| Crystal | Space group | lab value | Method | Remark | Volume [Å³/atom] |
|---|---|---|---|---|---|
| Sn3Si5 | Cm, No. 8 | - | PBE | - | 25.7 |
| SnSi2Ge3 | Cmc2_1, No. 36 | - | LDA | - | 23.1 |
| Cd2STe | P3m1, No. 156 | - | Stillinger-Weber (force field) | - | 29.1 |
| ScGaO3 | C2/m, No. 12 | - | SevenNet-l3i5 (machine-learned potential) | - | 12.2 |
| ZrWN2 | P-6m2, No. 187 | - | PBEsol | - | 12.6 |
| InAlSTe | C2, No. 5 | - | revTPSS | - | 27.2 |
| ZrFe6Si3Ge3 | P3m1 | - | MACE-MPA-0 (machine-learned potential) | not the ground state | 13.1 |
| CSi3 | R-3, No. 148 | - | r2SCAN | doubtful: the cells may differ in a second way, such as a distortion that only some of them made, so their differences needn't come from the stated change | 13.5 |
| BaSr3In4O10 | P1, No. 1 | - | SevenNet-0 (machine-learned potential) | - | 16.6 |
| gamma-triphosphorus pentanitride | Imm2, No. 44 | volume 9.25 Å³/atom (diffraction) | LDA | - | 9.1 |
| rock-salt LiCl | Fm-3m | volume 17.00 Å³/atom (diffraction) | LDA | - | 15.4 |
| HfMoN2 | P-6m2, No. 187 | - | MACE-MPA-0 (machine-learned potential) | doubtful: it relaxed to a cell whose proportions differ from the given one's by over 8% | 10.9 |
| CdZn4S4Te | R3m, No. 160 | - | PBE | - | 23.1 |
| Bi2InSbTe6 | Cm, No. 8 | - | r2SCAN+D3(BJ) | - | 33.6 |
| Sn3Ge5 | Cm, No. 8 | - | GFN1-xTB (tight binding) | - | 27.2 |
| Li2AgSn | F-43m, No. 216 | volume 17.58 Å³/atom (diffraction) | PET-OMAD-S (machine-learned potential) | - | 17.0 |
| In2B2AsP3 | Fmm2, No. 42 | - | MACE-MPA-0 (machine-learned potential) | doubtful: it relaxed to a cell whose proportions differ from the given one's by over 8% | 18.7 |
| HgZnSeTe | P3m1, No. 156 | - | PBE | - | 30.0 |
| VSn2S3Se3 | Cm | - | PBE+D3(BJ) | - | 22.4 |
| chromium metal | Im-3m, No. 229 | volume 11.99 Å³/atom (diffraction) | WC | doubtful | 11.2 |
| MoCo2B4 | Immm | volume 8.34 Å³/atom (diffraction) | PET-OMat-S (machine-learned potential) | - | 8.2 |
| GeSi4 | Cm, No. 8 | - | GFN1-xTB (tight binding) | - | 22.4 |
| Cs3AgO | P6_3/mmc, No. 194 | - | LDA | - | 35.3 |
| nickel(II) oxide | Fm-3m, No. 225 | volume 9.11 Å³/atom (diffraction) | rigid-ion Morse (force field) | not the ground state | 9.2 |